With DD-r2SCANH, we obtain for zinc-blende AlP [F-43m] (+2% uniaxial strain along [110], other dimensions held) a calculated smallest direct gap of 4.267 eV. Measurements on unstrained AlP (zincblende, F-43m) find a smallest direct gap of 3.62 eV (300 K, excitonic gap, photoluminescence). With AM05, we obtain for Na2LuScSeS3 [Pm, #6] a calculated E_gap of 1.59 eV. Calculations on F [Fmmm] with rVV10 (remark: without LO-TO splitting) yield a highest phonon wavenumber at q = 0 (without LO–TO splitting) of 926 cm^-1. With r2SCAN+D3(BJ)-ATM, we obtain for Rb2KTcO4 [I-4, #82] (remark: without LO-TO splitting) a highest phonon wavenumber at q = 0 (without LO–TO splitting) of 806 cm^-1. Calculations on cuprite dicopper oxide with r2SCAN yield an atomic volume of 12.8 Å^3/atom. Experimentally, it has a volume of 12.97 Å³/atom (diffraction). With PBEsol, we obtain for Y2AuO2 [I4/mmm, #139] a lowest optical phonon frequency at Γ (imaginary shown as negative) of 55.16 cm^-1, a 300 K lattice-scattering resistivity in the basal plane of 13.29 μΩ·cm, a ρ_c (phonon-limited, 300 K) of 1391 μΩ·cm, an electron-phonon coupling constant λ of 0.318 and an electron mean free path at 300 K of 11.87 nm. With LDA, we obtain for NaBaLaWO6 [F-43m, #216] an atomic volume of 15.2 Å^3/atom. With HSE12s, we obtain for CaCo2O6 [P-31m, #162] (+2.25% strain applied along the [11-20] axis) a max. atomic spin moment m_s of 1.063 μB and an applied uniaxial stress (σ > 0 for tension) of 3.941 GPa. With PBEsol, we obtain for LiLu2NbO6 [R3, #146] (remark: without LO-TO splitting) a highest phonon wavenumber at q = 0 (without LO–TO splitting) of 710 cm^-1. With r2SCAN+SOC, we obtain for BaScPd2Ga2 [P-3m1, #164] a density of states N(E) averaged over approximately E_F ± 0.2 eV of 0.703 states/eV per atom. Calculations on CrCo2In [Fm-3m, #225] (at the lattice parameters of TiCo2In) with PBEsol yield a density of states N(E) averaged over approximately E_F ± 0.2 eV of 1.215 states/eV per atom, a mean Fermi speed of 1.328 10⁵ m/s, a near-E_F spin polarization of 75.94 % and a max. atomic spin moment m_s of 1.842 μB. With SevenNet-l3i5 (machine-learned potential), we obtain for Li2BaTiO4 [I-42m] a lowest optical phonon frequency at Γ (imaginary shown as negative) of 131.9 cm^-1. Calculations on Cr2O3 [R-3c] with TASK (remark: not the ground state) yield a max. atomic spin moment m_s of 3.138 μB. Experiment gives it an ordered moment of 2.76 μB (corundum, for Cr, extrapolated to 0 K). With PBEsol, we obtain for ordered Zr0.5Hf0.5N [Pmmn, #59] (remark: without LO-TO splitting) a highest phonon wavenumber at q = 0 (without LO–TO splitting) of 537 cm^-1. With HSE06, we obtain for Ba2Pb3SnS6 [C2, #5] a calculated E_gap of 1.79 eV. With HSE06, we obtain for Cs2PbBrI3 [Immm] (+1.6% biaxial strain in the (001) plane, other dimensions held) a calculated E_gap of 2.56 eV.